Simulation summary

Within PET-MAD-S 1.6 (machine-learned potential), rhombohedral ordered AlP₀.₇₅Sb₀.₂₅ [R3m, No. 160] is found to have an average volume per atom of 23 A^3/atom. CuAl2-type iron digermanide (under 9 GPa) was studied in GGA-PBEsol, where its average volume per atom equals 13 A^3/atom. Within GGA-PBEsol, monoclinic RhAs₂ (rhodium diarsenide) [P2₁/c, No. 14] is found to have an average volume per atom of 17 A^3/atom. tetragonal LaIr₂Al₂B [P4/mmm, No. 123] was studied in vdW-DF, where its average volume per atom equals 18 A^3/atom. Within r²SCAN, monoclinic Bi₂Si₂O₇ [C2/m, No. 12] is found to have an average volume per atom of 14 A^3/atom. Within HSE, hexagonal CaHgO₂ [P6₃/mmc, No. 194] is found to have an average volume per atom of 17 A^3/atom. monoclinic Pb₄SSe₂Te [C2/m, No. 12] was studied in HISS, where its average volume per atom equals 30 A^3/atom. Within GGA-PBEsol, monoclinic SiO₂ (silica) [Cc, No. 9] is found to have an average volume per atom of 15 A^3/atom. Measurements on it find a volume of 14.74 Å³/atom (diffraction). Within r²SCAN, trigonal Ba₃NbSn₂O₉ [P3̄m1, No. 164] is found to have an average volume per atom of 15 A^3/atom. hexagonal Mg₃Ir₂RhSi₃ [P6̄2m, No. 189] was studied in LDA, where its average volume per atom equals 14 A^3/atom. Within GGA-PBEsol, tetragonal ordered In₂.₅Ga₀.₅S₄ [I4̄, No. 82] (under 4 GPa) is found to have an average volume per atom of 20 A^3/atom. Within MACE-MPA-0 (machine-learned potential), tetragonal AgAl₅ [P4/mmm, No. 123] is found to have an average volume per atom of 17 A^3/atom. Within LDA, CrCl3 [R-3c] is found to have an average volume per atom of 18 A^3/atom. Experiment gives CrCl3 (P3212) a volume of 22.60 Å³/atom (diffraction). orthorhombic TiTa₂Si₆ [C222, No. 21] was studied in BEEF-vdW, where its average volume per atom equals 14 A^3/atom. antiperovskite Sr3NSb [Pm-3m] (-3% biaxial strain in the (001) plane) was studied in GGA-PBEsol, where its average volume per atom equals 26 A^3/atom. Within PET-OMat-S+D3(BJ) (machine-learned potential), ilmenite-type zinc metatitanate [R3̄, No. 148] (+0.75% axial strain in the [0001] direction) is found to have an average volume per atom of 11 A^3/atom. tetragonal ZrNi₂Si₂ [I4/mmm, No. 139] (under 2.5 GPa) was studied in LDA, where its average volume per atom equals 13 A^3/atom. In the lab, ZrNi2Si2 (I4/mmm) at ambient pressure shows a volume of 13.61 Å³/atom (diffraction). Within BEEF-vdW, orthorhombic Ca₂Zn₄B₄ON [Cmmm, No. 65] is found to have an average volume per atom of 13 A^3/atom. rock-salt YN [Fm-3m] was studied in vdW-DF, where its average volume per atom equals 15 A^3/atom. When it is measured, the volume is 14.65 Å³/atom (diffraction). Within r²SCAN, trigonal LuNi₂P₂ [P3̄m1, No. 164] is found to have an average volume per atom of 15 A^3/atom. rhombohedral ordered Sn₀.₇₅Ge₀.₂₅O₂ [R3̄, No. 148] was studied in HISS, where its average volume per atom equals 10 A^3/atom. Within r2SCAN+SOC, tetragonal Ba₄H₄At₃Br [I4mm, No. 107] is found to have an average volume per atom of 30 A^3/atom. Within HSEsol, tetragonal iron disilicide (-2% axial strain in the [001] direction) is found to have an average volume per atom of 12 A^3/atom. In experiments on unstrained FeSi2 (P4/mmm), the volume is 12.47 Å³/atom (diffraction). orthorhombic B₂PAs [Pmc2₁, No. 26] ((001)-plane biaxial strain: -1.2%) was studied in HSE, where its average volume per atom equals 12 A^3/atom. Within PET-OMat-S+D3(BJ) (machine-learned potential), Zn3CdSSe2Te [Pm] is found to have an average volume per atom of 25 A^3/atom. Within PET-OMAD-S (machine-learned potential), BaAu [P63/mmc] is found to have an average volume per atom of 33 A^3/atom. As measured, BaAu (Pnma) has a volume of 32.83 Å³/atom (diffraction). Hg2OS [Cm] was studied in SevenNet-l3i5 (machine-learned potential), where its average volume per atom equals 23 A^3/atom. Within WC, tetragonal CuAu₂Zn [P4/mmm, No. 123] (remark: doubtful: it relaxed to a cell whose proportions differ from the given one's by over 8%) is found to have an average volume per atom of 15 A^3/atom. rhombohedral CsAuF₆ (cesium hexafluoroaurate) [R3̄m, No. 166] ((0001)-plane biaxial strain: -1%) was studied in HSE, where its average volume per atom equals 19 A^3/atom. Within r²SCAN, orthorhombic Ca₃Mn₂O₅ [Immm, No. 71] is found to have an average volume per atom of 12 A^3/atom. Within PET-OMat-S (machine-learned potential), tetragonal AgTi₄ [I4/mmm, No. 139] is found to have an average volume per atom of 17 A^3/atom. Pt2Mo-type MoNi2 [Immm] was studied in GGA-PBEsol, where its average volume per atom equals 12 A^3/atom.